r²SCAN run on Os1 Si1 Ta1 in P6̄2m, no. 189 finished: D_calc = 14.98 g/cm3, decomposition energy (negative if stable) = 29 meV per atom, crystal binding energy relative to isolated atoms = 7.49 eV per atom, density of states at the Fermi energy = 0.72 per eV per atom
r²SCAN run on Cr1 Mn1 O6 Sb1 in P312, no. 149 finished: atomic volume = 10.2 Å3/atom
GGA-PBE run on CsCrBr3 in C2/c finished: formation energy per atom = -1.15 eV per atom
r2SCAN+rVV10 run on Cs1 H1 O3 Si1 in Cc, no. 9 finished: magnetization M = 0.00 Bohr magnetons per atom
r2SCAN+rVV10 run on Br1 He1 Li1 in P6₃mc, no. 186 finished: D_calc = 2.75 g/cm3, decomposition energy (negative if stable) = 83 meV per atom, crystal binding energy relative to isolated atoms = 2.11 eV per atom
r2SCAN+rVV10 run on Cl1 F1 O2 in Cc, no. 9 finished: atomic volume = 15.3 Å3/atom
GGA-PBE run on LuPtIn in P-62m finished: atomic volume = 21.3 Å3/atom
r2SCAN+rVV10 run on Rb2CdAu4Te4 in C222 finished: formation energy per atom = -0.47 eV per atom
r²SCAN run on Ba2FeReO6 in Fm-3m finished: D_calc = 7.79 g/cm3, decomposition energy (negative if stable) = -20 meV per atom, crystal binding energy relative to isolated atoms = 5.75 eV per atom, density of states at the Fermi energy = 0.29 per eV per atom
GGA-PBE run on Ag1 K1 Se3 Zr1 in Cmcm, no. 63 finished: formation energy per atom = -1.05 eV per atom
r²SCAN run on Cl3 Tl1 in R3̄c, no. 167 finished: magnetization M = 0.00 Bohr magnetons per atom
r²SCAN run on Cu1 Li1 S1 in Pnma, no. 62 finished: magnetization M = 0.00 Bohr magnetons per atom
r²SCAN run on S5 Th2 V1 in C2/c, no. 15 finished: formation energy per atom = -2.07 eV per atom
GGA-PBE run on ordered Ta₁.₅Nb₁.₅Sn in R3̄, no. 148 finished: formation energy per atom = -0.10 eV per atom
HSEsol run on Bi2 K3 O12 P3 in P3̄, no. 147 finished: formation energy per atom = -2.17 eV per atom
r²SCAN run on Li4Cu4O5 in I4mm (remark: the magnetic order is undecided) finished: maximum local moment m_max = 0.46 μ_B, magnetic polarization J = 0.17 T, abs((N_↑ − N_↓)/(N_↑ + N_↓)) at EF = 100 %, magnetic energy difference ΔE = E_other − EFM (lowest-energy other order) = 3 meV per magnetic atom
PBE+U run on Fe1 Li3 O5 Si1 in P1, no. 1 finished: atomic volume = 8.3 Å3/atom
a test of r2SCAN's magnetic order (no splitting calculated) run on libethenite Cu₂(PO₄)(OH) finished: average altermagnetic splitting ⟨ΔE⟩ from HSE06 = 0.000 eV
GGA-PBEsol run on Na1 O4 P1 Zn1 in Cmcm, no. 63 finished: atomic volume = 11.7 Å3/atom; vs lab value: Na1 O4 P1 Zn1 (P21/c): volume = 12.75 Å³/atom (diffraction)
r²SCAN run on K1 O3 Sb1 in R3̄, no. 148 finished: atomic volume = 15.4 Å3/atom; vs lab value: volume = 15.11 Å³/atom (diffraction)
r²SCAN run on Co6 Ge6 Zr1 in P6/mmm, no. 191 finished: mismatch between the occupied parts of the Co d band and the palladium d band = 0.54 eV
r²SCAN run on Au1 Gd1 Sb1 in P6₃/mmc, no. 194 finished: magnetization M = 0.00 Bohr magnetons per atom
vdW-DF-cx run on AsTeCl in P63mc finished: atomic volume = 26.4 Å3/atom
HSEsol run on Bi1 Mg1 Na1 in P4/nmm, no. 129 finished: magnetization M = 0.00 Bohr magnetons per atom
r²SCAN run on Eu1 Li4 N4 Nb1 in P2/m, no. 10 finished: magnetization M = 0.00 Bohr magnetons per atom
r²SCAN run on B1 Ca1 Ni3 Si1 in P6/mmm, no. 191 finished: formation energy per atom = -0.51 eV per atom
r2SCAN+D4 run on Br12 N4 P4 in P1̄, no. 2 finished: formation energy per atom = -0.32 eV per atom
rev-vdW-DF2 run on Lu4O4TeSe in P4/mmm finished: D_calc = 9.29 g/cm3
GGA-PBE run on Hg1 Mn1 Ni1 O4 in Imma, no. 74 finished: B0 = 143 GPa
r²SCAN run on Cd1 Ni4 Sc5 in P4/mmm, no. 123 finished: formation energy per atom = -0.43 eV per atom
r2SCAN+rVV10 run on Ba3 Bi2 Ca3 Ga1 in P6̄2m, no. 189 finished: D_calc = 5.06 g/cm3, decomposition energy (negative if stable) = 5 meV per atom, crystal binding energy relative to isolated atoms = 3.21 eV per atom, density of states at the Fermi energy = 0.66 per eV per atom
r²SCAN run on Ge6 La2 Pt1 in Amm2, no. 38 finished: atomic volume = 22.2 Å3/atom